compound, symmetry, case, theory, remark, theoretical smallest direct gap [eV], experiment
AlSb, F-43m, -, DFT-HSE06, -, 2.350, smallest direct gap = 2.22 eV
elpasolite Cs2NaBiF6, Fm-3m, on the lattice of Cs2NaYF6, PBE0@PBE, -, 7.426, -
tetragonal ZrTiCo₂Bi₂ intermetallic, "P-4m2, #115", -, GW (G0W0@PBE), -, 1.390, -
ZrSe2, P21/c, -, GW (G0W0@PBE), -, 1.335, ZrSe2 (P-3m1): smallest direct gap = 1.61 eV
Zn5SeTe4, Imm2, -, DFT-PBE, -, 1.018, -
rhombohedral TlSbO₃, "R-3, #148", -, DFT-HSE06, -, 3.487, -
orthorhombic scandium indium nitride (Sc₂InN₃), "Immm, #71", -, DFT-PBEsol, -, 1.581, -
Al4P2BiSb, Pmm2, -, PW91, -, 0.295, -
monoclinic Ge₄SSe₂Te, "Pm, #6", +0.5% uniaxial strain along [010], HSE06@PBE, -, 0.883, -
CdI2-type MgBr₂, -, -, GW (G0W0@PBE), -, 6.560, band gap = 8.2 eV
hexagonal BN, "P-6m2, #187", -1.6% biaxial strain in the (0001) plane, GW (G0W0@PBE), -, 6.279, "BN (hexagonal (h-BN), P63/mmc): smallest direct gap = 6.4 eV (film, 300 K, photocurrent spectroscopy)"
hexagonal ZnS, -, -, PBE0@PBE, -, 4.210, band gap = 3.89 eV (2H)
wurtzite InN, -, -, r²SCAN0, -, 1.617, "band gap = 0.7 eV (300 K, direct)"
TiSi2O6, C222, -, GW (G0W0@PBE), -, 7.248, -
SnSi3O8, P2/m, -0.75% uniaxial strain along [001], HSE06@PBE, -, 5.043, -
orthorhombic rubidium tantalum niobium oxide (Rb₂TaNbO₆), "Pmm2, #25", -, DFT (LDA), -, 2.793, -
tetragonal ordered Sc₀.₆Ga₀.₄N, "I4/mmm, #139", +1.2% biaxial strain in the (001) plane, DFT-PBE, -, 0.501, -
trigonal ordered MoSe₁.₅Te₀.₅, "P3m1, #156", -, GW (G0W0@PBEsol), -, 1.390, "MoSe1.5Te0.5 (alloy, P63/mmc): optical gap = 1.42 eV (1 layer, photoluminescence peak)"
rock-salt NaCl, Fm-3m, -, HSE06@PBE, -, 6.495, "band gap = 8.7 eV (single crystal, direct)"
rhombohedral GeSb₂SeTe₃, "R3m, #160", -1.5% biaxial strain in the (0001) plane, HSEsol, doubtful: the gap is so narrow that the bands may be crossed or inverted, 0.130, -
tetragonal HfZrSi₂O₈, "I-4, #82", -, DFT-PBE, -, 4.553, -
rhombohedral lutetium scandium chloride (LuScCl₆), "R3, #146", -, DFT (LDA), -, 3.860, -
tetragonal GeSi₂, "I-4m2, #119", "+1% biaxial strain in the (001) plane, other dimensions held", DFT-HSE06, -, 1.108, -
Bi2PbHfO6, Pmm2, -, PBE0, -, 2.787, -